| formula | space group | functional | result | observed |
|---|---|---|---|---|
| K2Se5Sn2 | C2/c | DFT-HSE06 | computed smallest valence-to-conduction band separation at the same k-point 1.85 eV | - |
| BiMnO3 | R-3 | DFT-HSE06 | computed smallest valence-to-conduction band separation at the same k-point 2.05 eV; ρ 8.38 g/cm^3 | BiMnO3 (monoclinic distorted perovskite, C2/c): band gap 0.9 eV (powder, soft X-ray emission and absorption); BiMnO3 (perovskite): density 8.43 g/cm³ (from unit-cell volume) |
| Na2TiN2 | I-42d | HSEsol | computed smallest valence-to-conduction band separation at the same k-point 3.21 eV; ρ 3.09 g/cm^3; signed distance to the hull of all other phases (positive above) 50 meV atom⁻¹ | - |
| CoF4Sn | C2/c | r2SCAN+U | computed smallest valence-to-conduction band separation at the same k-point 3.44 eV | - |
| KLaO2 | P6_3/mmc | DFT-HSE06 | computed smallest valence-to-conduction band separation at the same k-point 4.69 eV | - |
| monoclinic CdH2O2 | - | DFT-HSE06 | computed smallest valence-to-conduction band separation at the same k-point 3.56 eV | - |
| Cd2Cl7Cs3 | I4/mmm | DFT-PBE | computed smallest valence-to-conduction band separation at the same k-point 2.76 eV | - |
| CaGeP2 | I-42d | DFT-HSE06 | computed smallest valence-to-conduction band separation at the same k-point 2.33 eV; ρ 3.14 g/cm^3; signed distance to the hull of all other phases (positive above) 85 meV atom⁻¹ | - |
| Ac4O5Te | I-4m2 | DFT-HSE06 | computed smallest valence-to-conduction band separation at the same k-point 1.90 eV | - |
| CsZnAs | P63/mmc | DFT-PBE | computed smallest valence-to-conduction band separation at the same k-point 0.22 eV | - |
| Ba3Ge7S17 | P1 | HSEsol | computed smallest valence-to-conduction band separation at the same k-point 2.76 eV; ρ 3.66 g/cm^3; signed distance to the hull of all other phases (positive above) 47 meV atom⁻¹ | - |
| LiBa4Sb3O12 | Im-3m | DFT-HSE06 | computed smallest valence-to-conduction band separation at the same k-point 3.58 eV | - |
| LaNaSe2 | R-3m | DFT-HSE06 | computed smallest valence-to-conduction band separation at the same k-point 3.41 eV | - |
| BaPdF6 | R-3m | DFT-HSE06 | computed smallest valence-to-conduction band separation at the same k-point 4.36 eV | - |
| anti-Ruddlesden-Popper Ba4Sb2O | I4/mmm | DFT-HSE06 | computed smallest valence-to-conduction band separation at the same k-point 1.18 eV; ρ 5.28 g/cm^3; signed distance to the hull of all other phases (positive above) 5 meV atom⁻¹ | - |
| LiBeSi3N5 | P21 | DFT-PBE | computed smallest valence-to-conduction band separation at the same k-point 4.94 eV | - |
| AgBS4Zn2 | I-42m | r2SCANh | computed smallest valence-to-conduction band separation at the same k-point 3.44 eV; ρ 4.39 g/cm^3 | - |
| BLiO2 | Pmc2_1 | DFT-HSE06 | computed smallest valence-to-conduction band separation at the same k-point 8.46 eV | BLiO2 (P21/c): optical gap 7.56 eV (vacuum-UV transmission cutoff) |
| monoclinic Cu2S3Sn | - | DFT-HSE06 | computed smallest valence-to-conduction band separation at the same k-point 0.59 eV | - |
| GeN2Sr | Pna2_1 | DFT-r2SCAN | computed smallest valence-to-conduction band separation at the same k-point 3.14 eV | - |
| BaO5Ti2 | C2 | DFT-HSE06 | computed smallest valence-to-conduction band separation at the same k-point 4.21 eV | - |
| BrNbS | R3m | DFT-HSE06 | computed smallest valence-to-conduction band separation at the same k-point 1.14 eV | - |
| La2ScAlO6 | R32 | DFT-r2SCAN | computed smallest valence-to-conduction band separation at the same k-point 4.80 eV | - |
| AlH4Na | I4_1/a | DFT-HSE06 | computed smallest valence-to-conduction band separation at the same k-point 5.97 eV | - |
| BaISbSr | R3m | DFT-HSE06 | computed smallest valence-to-conduction band separation at the same k-point 1.87 eV | - |
| AsGaTe | P2_1 | rev-vdW-DF2 | computed smallest valence-to-conduction band separation at the same k-point 1.12 eV | - |
| K4MgO12Te3 | R-3m | DFT-HSE06 | computed smallest valence-to-conduction band separation at the same k-point 3.62 eV | - |
| I5Ta | P-1 | DFT-HSE06 | computed smallest valence-to-conduction band separation at the same k-point 1.77 eV | - |
| Ba2CsI5 | P2_1/c | DFT-HSE06 | computed smallest valence-to-conduction band separation at the same k-point 4.63 eV | - |
| Rb2TiSiO5 | C2/m | DFT-r2SCAN | computed smallest valence-to-conduction band separation at the same k-point 4.09 eV | - |
| AgBaP | I4_1md | DFT-HSE06 | computed smallest valence-to-conduction band separation at the same k-point 0.84 eV | - |
| CeMgN2 | R-3m | DFT-HSE06 | computed smallest valence-to-conduction band separation at the same k-point 2.68 eV | - |